Computed values

metacinnabar (HgS), (110) face, film 16.7 angstroms in thickness
functional: r²SCAN
calculated band gap: 0.5 eV
measured: HgS (F-43m): optical gap 0.54 eV (film, absorption edge from transmission and reflection)

orthorhombic MgZn2S2Se (space group F222)
functional: GLLB-SC
calculated band gap: 3.4 eV

C40 TaSi2 (space group P6422), (0001) surface, 10.9 Å film
functional: LDA
calculated band gap: 0.0 eV
measured: bulk TaSi2 (P6422): band gap 0 eV (a metal, no gap)

hexagonal Ba2Li2CS(11-20) surface (space group P-6m2), film 8.3 angstroms in thickness
functional: PBE0@PBE
calculated band gap: 1.0 eV

monoclinic TiTa2Al9 (space group C2/m)
functional: PBEsol
calculated band gap: 0.0 eV

monoclinic ordered Sn0.5Ge0.5O2 (space group P21/c)
functional: HSE06@PBE
calculated band gap: 2.4 eV

ZnTe(110) surface, film 10.9 angstroms in thickness
functional: WC
calculated band gap: 1.6 eV
measured: bulk ZnTe (F-43m): band gap 2.28 eV (298 K)

hexagonal ordered Sn0.5Ge0.5(0001) surface (space group P-6m2), 7.2 Å slab, dangling bonds saturated with H
functional: PBEsol
calculated band gap: 0.0 eV

tarbuttite (HZn2PO5)
functional: revTPSS
calculated band gap: 3.5 eV

β-GaSe, sheet, 4-layer slab
functional: PBE+D4
calculated band gap: 1.1 eV
measured: GaSe (P63/mmc): band gap 3.5 eV (film, doped, 1 layer, 77 K, scanning tunnelling spectroscopy)

orthorhombic In2GaN3 (space group Cmc21)
functional: PBEsol
calculated band gap: 0.2 eV

cubic ordered Mg0.75Zn0.25O (space group P-43m)
functional: GW (G₀W₀@PBE)
calculated band gap: 4.4 eV

3R-WS2 (space group R3m), sheet, 4 layers
functional: HSE06@PBE
calculated band gap: 1.5 eV
measured: WS2 (R3m): band gap 2.38 eV (nanostructure, 1 layer, 295 K, scanning tunnelling spectroscopy)

monoclinic NiAl3 (space group P21/m)
functional: r²SCAN
calculated band gap: 0.0 eV
measured: NiAl3 (Pnma): band gap 0 eV (metallic, no gap)

vacancy-ordered double perovskite Cs2SnCl6
functional: HSE06@PBE
calculated band gap: 4.0 eV
measured: optical gap 4.89 eV (powder, diffuse reflectance)

tetragonal InGaAl2N4(100) surface (space group I-4), film 4.5 angstroms in thickness
functional: PBE0@PBE
calculated band gap: 2.5 eV